First-principles data

Crystal; Symmetry; Case; Method; Atomic volume [Å3/atom]; measured
cubic intermetallic Ti₃Fe₅; Im3̄m; -3% biaxial strain in the (001) plane; SevenNet-0 (machine-learned potential); 12; -
cubic perovskite BaMoO3; Pm-3m; -; DFT-PBE; 13; -
orthorhombic lead titanium oxide (PbTiO₄); Cmmm; +2.4% biaxial strain in the (001) plane; PET-MAD-S 1.6 (machine-learned potential); 13; -
trigonal YScIn₂Al₂N₆; P3m1; +1% uniaxial strain along [0001]; PET-OMAD-S+D3(BJ) (machine-learned potential); 11; -
orthorhombic scandium indium yttrium nitride (Sc₂InYN₄); Cmmm; -; PET-OMat-S (machine-learned potential); 13; -
trigonal hafnium carbide (HfC); P3m1; -; rVV10; 15; -
monoclinic InB₂N₂Sb; Cm; -; DFT-PBEsol; 21; -
monoclinic Pb₈S₃Se₅; Pm; -1.6% biaxial strain in the (001) plane; rev-vdW-DF2; 27; -
W3MoGeSi7; Amm2; -1.5% biaxial strain in the (010) plane; PET-OMat-S (machine-learned potential); 14; -
CsCl-type rhodium aluminide; -; at 3 GPa; PET-OMAD-S (machine-learned potential); 13; -
La4Ni3Sn8; Pmm2; -; DFT-PBE; 25; -
zincblende aluminum antimonide; -; -; PBE+D3+SOC; 30; volume 28.86 Å³/atom (diffraction)
monoclinic Ta₃NbCN₃; Cm; at 3 GPa; PET-OMAD-S (machine-learned potential); 13; -
PtSn4; Ccce; -; DFT-PBEsol; 23; volume 23.39 Å³/atom (diffraction)
orthorhombic GaInAsN; Pmm2; -; PET-OMat-S (machine-learned potential); 19; -
orthorhombic silicon carbide (SiC); Imm2; -; RPBE; 11; SiC (R3m): volume 10.33 Å³/atom (diffraction)
tetragonal indium gallium aluminum phosphide (InGa₂AlP₄); P4̄m2; +3% uniaxial strain along [001]; GFN1-xTB (tight binding); 23; -
Mg2TlAlCl8; Cmmm; at 2 GPa; PET-OMat-S (machine-learned potential); 24; -
SnPb3Se3Te; Pm; -; DFT (LDA); 28; -
tetragonal lead zirconium tin oxide (Pb₂ZrSnO₆); P4/mmm; -; MACE-MPA-0 (machine-learned potential); 14; -
Al2SeS; R3m; R3m order with 17% unlike pairs; PBE+D3(BJ); 23; -
trigonal AlB₃N₂P₂; P3m1; +1.2% biaxial strain in the (0001) plane; GFN1-xTB (tight binding); 11; -
SnC; P63mc; +1% biaxial strain in the (0001) plane; SevenNet-0 (machine-learned potential); 17; -
TaNb2N3; P-3m1; -; PET-OMAD-S (machine-learned potential); 10; -